Calculations on vacancy-ordered double perovskite rubidium hexachlorostannate (-1% strain applied along the [001] axis) with hybrid DFT (HSE06) yield a computed direct gap Eg,dir of 3.866 eV. Experiment gives unstrained Rb2SnCl6 (Fm-3m) an optical gap of 4.42 eV (powder, diffuse reflectance).
Calculations on inverse perovskite Ti3InN (under uniaxial strain of +4.5% in the [001] direction, other dimensions fixed) with MACE-MPA-0 (machine-learned potential) yield an elastic strain energy of 17.53 meV per atom and a uniaxial tensile stress (negative in compression) of 8.117 GPa.
With optB88-vdW, we obtain for SbGaF6 [R-3] (remark: doubtful: it includes the strain energy of another functional's geometry) a formation energy per atom of -2.57 eV per atom.
With PBE0@PBE, we obtain for ordered Cd0.5Hg0.25Zn0.25Te [P-4m2] a computed direct gap Eg,dir of 1.863 eV.
Calculations on CsSbS2 [R-3m] with vdW-DF-C09 yield a volume of 28.9 Å³ per atom. As measured, CsSbS2 (P21/c) has a volume of 32.64 Å³/atom (diffraction).
With TASK, we obtain for ordered CdGe0.5Si0.5AsP [C2] a mh* (harmonic average over directions) of 0.251 m_e.
With PBEsol+D3(BJ), we obtain for SrLa2Au [P4mm] a volume of 29.8 Å³ per atom.
With DD-r²SCANH, we obtain for Na2LaBiSe2S2 [P2/m] a computed energy gap of 2.65 eV.
Calculations on ordered Cs0.5K0.5LiO [Cm] with DFT (PBEsol) yield an effective mass of electrons of 0.45 m_e.
Calculations on NaAgGa2S2Te2 [C2] with MACE-MPA-0+D3(BJ) (machine-learned potential) yield a formation energy per atom of -0.57 eV per atom.
Calculations on NaYIn2Br6 [R3] (+3.6% shear, axes [0001] and [11-20]) with HISS yield a computed direct gap Eg,dir of 4.560 eV, an elastic strain energy of 0.899 meV per atom and a shear stress τ of 0.225 GPa.
Calculations on ScSbNi2O6 [R3] with hybrid DFT (HSE06) (remark: not the ground state) yield a total magnetic moment per atom of 0.40 μB per atom.
Calculations on VCrIr3Co3 [P-6m2] with DFT (r2SCAN) (remark: doubtful: two programs disagree under PBEsol) yield a total magnetic moment per atom of 0.29 μB per atom.
Calculations on Lu2In2GaN5 [R-3m] with DFT (PBEsol) (remark: without LO-TO splitting) yield a top zone-centre optical mode of 584 cm^-1.
Calculations on C2INO [P-1] (at 4 GPa) with rVV10 yield a volume of 16.4 Å³ per atom.
Calculations on InGaAlAs3 [C2221] with DFT (r2SCAN) yield a mh* (harmonic average over directions) of 0.157 m_e.
Calculations on AgInSnS4 [I-4] with DFT (r2SCAN) yield a lowest q = 0 optical phonon frequency ν_opt (minus sign if imaginary) of 50.00 cm^-1, an average lattice thermal conductivity at 300 K of 2.289 W/m·K, a phonon thermal conductivity perpendicular to the c-axis at 300 K of 2.234 W/m·K, a phonon thermal conductivity along the c-axis at 300 K of 2.399 W/m·K and an isotropic average of the lattice thermal conductivity tensor at 300 K in the absence of isotopic disorder of 2.300 W/m·K.
Calculations on CsAuZnSe2 [Cmme] with hybrid DFT (HSE06) yield a computed direct gap Eg,dir of 2.818 eV.
Calculations on Mg2HfZr7Zn2 [I4mm] with vdW-DF2 yield a density of states within about 0.4 eV of the Fermi energy of 1.016 states/eV per atom and a mixing enthalpy with respect to P4/mmm MgZr4Zn and P4/mmm MgHf4Zn of -1.053 meV per atom.
Calculations on NbGeP [P4/nmm] with HISS yield a lowest q = 0 optical phonon frequency ν_opt (minus sign if imaginary) of 117.2 cm^-1.
Calculations on HfAu2 [P6/mmm] (constrained to the HfCu2 lattice) with N12 (remark: without LO-TO splitting) yield a top zone-centre optical mode of 277 cm^-1.
Calculations on InAl3Sb2As2 [Cm] (+1.6% biaxial strain in the (010) plane, other dimensions held) with DFT (PBEsol) (remark: without LO-TO splitting) yield a top zone-centre optical mode of 333 cm^-1.
Calculations on In3GaNAs3 [Cm] with PET-OMAD-S (machine-learned potential) (remark: doubtful: the cell and its end members may not have kept one structure) yield a mixing enthalpy with respect to Cm Ga4NAs3 and Cm In4NAs3 of 68.61 meV per atom.
With DFT (r2SCAN), we obtain for chromium mononitride [P-6m2] (constrained to the MoN lattice) a total magnetic moment per atom of 0.76 μB per atom.
Calculations on LaY3Pd4O10 [Pm] (+2.4% biaxial strain in the (001) plane, other dimensions held) with DFT (r2SCAN) yield a computed direct gap Eg,dir of 1.411 eV.
Calculations on PbSnSSe [R3m] (biaxially strained by +0.8% in the (0001) plane) with DFT (r2SCAN) yield a volume of 27.2 Å³ per atom.
With SCAN, we obtain for Al3As2Sb [I-4m2] (-4.5% biaxial strain in the (001) plane) a computed energy gap of 0.96 eV.
With PET-OMAD-S (machine-learned potential), we obtain for B4AsP3 [P-43m] a polycrystalline P-wave velocity of 9.384 km/s, a transverse sound velocity vt of the polycrystalline aggregate of 5.888 km/s and a Debye temperature from elastic constants of 842.4 K.
With hybrid DFT (HSE06), we obtain for AgMn2InTe4 [I-42m] a unit-cell parameter a of 6.467 Å, a c of 12.72 Å, a ρ of 5.261 g/cc and a mean nearest-neighbour (NN) spacing of 2.773 Å.
With DFT (PBEsol), we obtain for Ag3Sc2InSe6 [C2/m] a volume of 26.2 Å³ per atom.
With LAK, we obtain for SnTi2O [Cmmm] a volume of 16.4 Å³ per atom.
Calculations on selenium [C2/m] (under an applied pressure of 2 GPa) with MS2 (remark: doubtful: the gap is so narrow that the bands may be crossed or inverted) yield a computed direct gap Eg,dir of 0.467 eV. Measurements on Se (P3221) at ambient pressure find a smallest direct gap of 1.95 eV (at an unstated temperature).